Q: What does r²SCAN+D4 give for AuI (P42/ncm)?
A: The shear elastic modulus is 6 GPa and the elastic modulus is 16 GPa.

Q: What does DFT (r2SCAN) give for gamma-eucryptite (LiAlSiO4) (Pc)?
A: The shear elastic modulus is 43 GPa and the elastic modulus is 104 GPa.

Task: estimate the r²SCAN+rVV10 result for CuC₆O₄N₆H₄ (P2₁/c).
Answer: shear elastic modulus 12 GPa and elastic modulus 31 GPa

Q: What does DFT (r2SCAN) give for K2Sn2Se5 (C2/c)?
A: The shear elastic modulus is 12 GPa and the elastic modulus is 30 GPa.

Task: estimate the DFT (r2SCAN) result for SnHgCuAgSe₄ (I4̄).
Answer: shear elastic modulus 16 GPa and elastic modulus 45 GPa

Task: estimate the r²SCAN+D4 result for Th₂SiCl₂ (P3̄m1).
Answer: shear elastic modulus 18 GPa and elastic modulus 45 GPa

Task: estimate the DFT (r2SCAN) result for Zn₂RbSb₂ (I4/mmm).
Answer: shear elastic modulus 14 GPa and elastic modulus 37 GPa

Task: estimate the DFT (r2SCAN) result for PtCo₁₄ (P4₂/mnm).
Answer: shear elastic modulus 55 GPa and elastic modulus 152 GPa

Q: What does r²SCAN+D4 give for Sb₄Te₃ (R3̄m)?
A: The shear elastic modulus is 21 GPa and the elastic modulus is 51 GPa.

Task: estimate the DFT (r2SCAN) result for Sn₂SiO₆ (C2/c).
Answer: shear elastic modulus 18 GPa and elastic modulus 47 GPa

Q: What does DFT (r2SCAN) give for Al₁₁Mg₁₇Si (Cm)?
A: The shear elastic modulus is 27 GPa and the elastic modulus is 70 GPa.

Task: estimate the r²SCAN+rVV10 result for ZrSe₂S (P2₁/m).
Answer: shear elastic modulus 23 GPa and elastic modulus 59 GPa

Task: estimate the DFT (r2SCAN) result for Zr2TaOs5B2 (P4/mbm).
Answer: shear elastic modulus 162 GPa and elastic modulus 411 GPa

Task: estimate the r²SCAN+rVV10 result for Tl5I2Cl3 (C2/m).
Answer: shear elastic modulus 5 GPa and elastic modulus 14 GPa

Task: estimate the DFT (r2SCAN) result for Nb₂Se₃ (P2₁/m).
Answer: shear elastic modulus 44 GPa and elastic modulus 109 GPa

Task: estimate the r²SCAN+rVV10 result for ZrGeTe₃ (C2/m).
Answer: shear elastic modulus 14 GPa and elastic modulus 37 GPa

Task: estimate the DFT (r2SCAN) result for V₂Hf₂C₃ (R3̄m).
Answer: shear elastic modulus 107 GPa and elastic modulus 277 GPa

Task: estimate the DFT (r2SCAN) result for Sn₄Rh₂Ca (Pnma).
Answer: shear elastic modulus 43 GPa and elastic modulus 113 GPa

Task: estimate the r²SCAN+rVV10 result for ordered CdGeSb₀.₅P₁.₅ (C2).
Answer: shear elastic modulus 33 GPa and elastic modulus 85 GPa

In experiments on Ba2YNbO6 (Fm-3m), the Young's modulus is 217 GPa (nanoindentation).
Task: estimate the DFT (r2SCAN) result for double perovskite barium yttrium niobate.
Answer: shear elastic modulus 85 GPa and elastic modulus 214 GPa

Task: estimate the r²SCAN+rVV10 result for Au₅Ba (P6/mmm).
Answer: shear elastic modulus 22 GPa and elastic modulus 60 GPa

Q: What does DFT (r2SCAN) give for AgMn₈Sr₈Na₇H₄₈ (Cm)?
A: The shear elastic modulus is 23 GPa and the elastic modulus is 56 GPa.

Task: estimate the DFT (r2SCAN) result for Sn₆NiBa₂ (Amm2).
Answer: shear elastic modulus 25 GPa and elastic modulus 63 GPa

Task: estimate the DFT (r2SCAN) result for PdZnIn (Cmcm).
Answer: shear elastic modulus 39 GPa and elastic modulus 105 GPa

Task: estimate the DFT (r2SCAN) result for Ru₃Nb (P6₃/mmc).
Answer: shear elastic modulus 88 GPa and elastic modulus 240 GPa

Task: estimate the DFT (r2SCAN) result for Ho₂TeS₂ (Immm).
Answer: shear elastic modulus 26 GPa and elastic modulus 68 GPa

Q: What does DFT (r2SCAN) give for Zr2Ru5Si3 (R-3m)?
A: The shear elastic modulus is 112 GPa and the elastic modulus is 291 GPa.

Task: estimate the DFT (r2SCAN) result for Pt₂MnCa₂ (Immm).
Answer: shear elastic modulus 37 GPa and elastic modulus 95 GPa

Task: estimate the DFT (r2SCAN) result for Sn₂Hf₄CN (P3̄m1).
Answer: shear elastic modulus 93 GPa and elastic modulus 232 GPa

Q: What does DFT (r2SCAN) give for TaNbO4 (I41/a)?
A: The shear elastic modulus is 95 GPa and the elastic modulus is 252 GPa.

Task: estimate the DFT (r2SCAN) result for PtSc₂Si (Amm2).
Answer: shear elastic modulus 50 GPa and elastic modulus 130 GPa

Q: What does DFT (r2SCAN) give for Cu2TiTe3 (C2/m)?
A: The shear elastic modulus is 27 GPa and the elastic modulus is 69 GPa.